First-principles data

cattierite (cobalt disulfide); r2SCAN; elastic modulus C33 182 GPa
rock-salt lithium chloride in Fm-3m, #225; LDA; elastic modulus C33 76.4 GPa; elastic modulus C44 28.2 GPa; elastic modulus C66 28.2 GPa; vs experimental value: C44 24.95 GPa (B1, single crystal, 298 K, adiabatic)
karrooite (magnesium dititanate); RPBE; elastic modulus C33 223 GPa; elastic modulus C44 66.9 GPa; elastic modulus C66 50.5 GPa
AlB2-type vanadium diboride in P6/mmm, #191; MS2; elastic modulus C33 504 GPa; elastic modulus C44 241 GPa; elastic modulus C66 310 GPa
neodymium hexaboride in Pm-3m, #221; r2SCAN; elastic modulus C33 485 GPa; elastic modulus C44 74.3 GPa; elastic modulus C66 74.3 GPa; vs experimental value: C44 59 GPa (single crystal, 200 K, ultrasonic)
hexagonal rhenium diboride; BLYP; elastic modulus C33 933 GPa; elastic modulus C44 224 GPa; elastic modulus C66 231 GPa; vs experimental value: C33 1023 GPa (hexagonal ReB2 type, 295 K, resonant ultrasound spectroscopy), C44 269 GPa (hexagonal ReB2 type, 295 K, resonant ultrasound spectroscopy), C66 241 GPa (hexagonal ReB2 type, 295 K, resonant ultrasound spectroscopy)
SrIn2As2 in P6_3/mmc, #194; rev-vdW-DF2; elastic modulus C33 84.4 GPa; elastic modulus C44 27.0 GPa; elastic modulus C66 30.7 GPa
Fe4O5 in Cmcm, #63; PBE; elastic modulus C33 225 GPa; elastic modulus C44 56.8 GPa; elastic modulus C66 59.5 GPa
Bi4Si3O12 in I-43d; MS2; elastic modulus C33 141 GPa; elastic modulus C44 52.0 GPa; elastic modulus C66 52.0 GPa
lithium azide in C2/m, #12; r²SCANh; elastic modulus C33 152 GPa; elastic modulus C44 3.2 GPa; elastic modulus C66 21.6 GPa
skutterudite CoAs3 in Im-3; vdW-DF2; elastic modulus C33 179 GPa; elastic modulus C44 60.7 GPa; elastic modulus C66 60.7 GPa
ScF3 in Pm-3m; vdW-DF3-opt2; elastic modulus C33 247 GPa; elastic modulus C44 18.5 GPa; elastic modulus C66 18.5 GPa
Ti2AlC MAX phase; OFR2; elastic modulus C33 292 GPa; elastic modulus C44 118 GPa; elastic modulus C66 127 GPa
δ-tungsten carbide; optB88-vdW; elastic modulus C33 933 GPa; elastic modulus C44 294 GPa; elastic modulus C66 230 GPa; vs experimental value: C33 972 GPa (single crystal, ultrasonic pulse-echo), C44 328 GPa (single crystal, ultrasonic pulse-echo)
gamma-nickel orthosilicate; PBEsol; elastic modulus C33 356 GPa; elastic modulus C44 85.0 GPa; elastic modulus C66 85.0 GPa; vs experimental value: C44 106 GPa (single crystal, 293 K, Brillouin spectroscopy)
Ca2CuO3 in Immm; LDA; elastic modulus C33 315 GPa; elastic modulus C44 109 GPa; elastic modulus C66 47.4 GPa